Calculated properties

TeO2 [Fdd2] by HSE06 → high-frequency relative permittivity 4.10, minimum optical phonon frequency at q = 0 68 1/cm, maximum phonon frequency ω_max at Γ (with NAC) 806 1/cm [experimental value: TeO2 (alpha, tetragonal paratellurite, P41212): electronic permittivity 5.38 (single crystal, along c, 300 K, FT-IR reflectance)]
BeSiSb2 (114) surface [I-42d] by r²SCAN+rVV10 → γ_surf 0.97 J m-2
Bi2AlGa2InSb2 [R3m] by Meep, on r²SCAN → WGP transmission T (λ = 365 nm) 58 %
WAs2Te2 [P3m1] by r²SCAN+rVV10 → formation energy -0.03 eV atom⁻¹
BiIn4Te2 [I41/amd] by r²SCAN+rVV10 → formation energy -0.14 eV atom⁻¹
Bi4Cu3La3 [I-43d] by r²SCAN → bulk modulus B 67 GPa
Zn2CuYTe4 [R3m] by r²SCAN+rVV10 → formation energy -0.79 eV atom⁻¹
Zr4RhN2 [I4/mmm], spin-orbit: if heavy by linear response in r²SCAN → r2SCAN electron-phonon coupling constant λ including any spin-orbit correction 1.08
Al2CO [I-42d] by r²SCAN → bulk modulus B 167 GPa
Cu10BaO6 [P42212], temperature: 300 by Boltzmann equation in r²SCAN+U → mean relative phonon linewidth at 300 K (BTE, r2SCAN+U) 4.59 %, relative contribution of phonon coherences to the lattice thermal conductivity at 300 K (BTE, r2SCAN+U) 60.07 %
KSrBiTeO6 [P21] by HSE06 → computed minimum direct energy gap 3.59 eV
MgTeO4 [Cmmm], temperature: 300 by HSE06 → lattice thermal conductivity along the c axis at 300 K (BTE, HSE06) 45.24 W/m-K
InLi3P2 [P42/nmc] by ensemble Monte Carlo (on r²SCAN's valleys corrected by HSE06) → (v_peak − v_d(2E_peak))/v_peak for electrons 10 %, peak electron drift velocity 1.54 10⁷ cm/s, field E at which electron v_d reaches 90% of v_max 33 kV/cm, electron drift mobility in the field direction from Monte Carlo simulation 720 cm2/V·s, average electron energy at 100 kV/cm 0.305 eV, mean electron velocity over the first 50 nm of travel (E = 100 kV/cm) 2.13 10⁷ cm/s
VTa3Sr4O12 [Im-3m] by r²SCAN → cell volume per atom 12.9 Å³/atom
B19 IrMo [Pmma] by r²SCAN → degree of current spin polarization (negative when minority-spin dominated) 0.00 %, lowest Drude plasma frequency in any crystal direction 6.55 eV, ω_p (maximum over directions) 7.30 eV, ρ × λ 6.9 10⁻¹⁶ Ω m², product of bulk resistivity and mean free path along the most favourable axis 6.0 10⁻¹⁶ Ω m², ρλ along the worst axis 8.3 10⁻¹⁶ Ω m²
Au3FeCo2O6 (010) surface [C2/m] by r²SCAN+U → γ_surf 0.97 J m-2